Computed values

Crystal & Symmetry & Case & Theory & Remark & Mean atomic volume [A^3/atom] & lab value \\
\hline
MnS & Cmc21, #36 & - & PBEsol & - & 19.3 & MnS (F-43m): volume 21.95 Å³/atom (diffraction) \\
Al6BaPt & P4/mmm, #123 & - & r2SCAN & - & 20.7 & - \\
Al2AsIn4Sb5 & P3m1, #156 & +1% isotropic strain within the (0001) plane & r2SCAN & - & 32.5 & - \\
Ag2RuSc3 & P4/mmm, #123 & - & PBEsol & - & 18.1 & - \\
wurtzite BeO & P63mc, #186 & -1.5% isotropic strain within the (11-20) plane & PET-MAD-S 1.6+D3(BJ) (machine-learned potential) & - & 6.6 & unstrained BeO (P63mc): volume 6.90 Å³/atom (diffraction) \\
dolomite-type C2MgO6Sr & - & - & r2SCAN+D4 & - & 11.4 & - \\
O3PbSi & Pm-3m, #221 & -4.5% isotropic strain within the (001) plane & BLYP & - & 10.8 & unstrained O3PbSi (P2/c): volume 14.79 Å³/atom (diffraction) \\
AgCNO & Cmcm, #63 & +0.8% isotropic strain within the (010) plane & MACE-MPA-0+D3(BJ) (machine-learned potential) & - & 15.7 & - \\
CaPb2SnTe4 & P2/m, #10 & uniaxial strain ∥ [001]: -1.2% & PET-OMat-S (machine-learned potential) & - & 34.2 & - \\
chalcopyrite BCuS2 & - & uniaxial strain ∥ [110]: +0.5% & LDA & - & 13.5 & - \\
GaLi2Pt & F-43m, #216 & - & vdW-DF2 & - & 15.1 & volume 13.97 Å³/atom (diffraction) \\
Cu2Nb3 & I4/mmm, #139 & - & r2SCAN & - & 15.6 & - \\
Zr2PdIn & P4/mmm & - & r2SCAN & - & 20.1 & - \\
AsInS3 & C2/m, #12 & - & r2SCAN+D3(BJ) & - & 22.5 & - \\
CSY2 & P63/mmc, #194 & - & r2SCAN & - & 19.2 & - \\
CuIrNi & I4mm, #107 & at 2.5 gigapascals & PET-OMat-S (machine-learned potential) & - & 12.4 & - \\
Al2CoPt & Pmc21, #26 & - & r2SCAN & - & 13.5 & - \\
Au5Y & P4/mmm, #123 & - & optB88-vdW & - & 19.8 & - \\
F4MgRbTl & I4mm, #107 & -1.2% isotropic strain within the (001) plane & PET-OMat-S (machine-learned potential) & - & 17.0 & - \\
PdSn & Pnma, #62 & - & PBEsol & - & 19.0 & volume 18.74 Å³/atom (diffraction) \\
Ba2GeO6Zr & Fm-3m, #225 & - & r2SCAN & - & 13.2 & - \\
CdMg2STe2 & C222, #21 & - & vdW-DF & - & 29.1 & - \\
Ag2NaRbSe2 & P-3m1, #164 & - & PET-MAD-S 1.6 (machine-learned potential) & - & 25.8 & - \\
InGa3AlAs2Sb3 & Cm & at 1.5 GPa & r2SCAN & - & 26.8 & - \\
Ge5Sn3 & Cm, #8 & - & optB88-vdW & - & 28.7 & - \\
In3La2Zn & Cm, #8 & - & SevenNet-0 (machine-learned potential) & - & 27.3 & - \\
Mg4N6NbTa & Cm, #8 & - & r2SCAN & - & 13.2 & - \\
InO3Sn & P-31m, #162 & - & r2SCAN+D3(BJ) & - & 17.0 & - \\
InLaMgSc & Imm2, #44 & - & MACE-MPA-0 (machine-learned potential) & - & 26.7 & - \\
BaO3Pd & P63/mmc, #194 & - & r2SCAN & - & 14.8 & - \\
Mn3Co & P63/mmc & - & SevenNet-0 (machine-learned potential) & - & 10.6 & - \\
Au4SSeTe2 & Cm, #8 & - & HSE03+SOC & doubtful: it relaxed to a cell whose proportions differ from the given one's by over 8% & 26.5 & - \\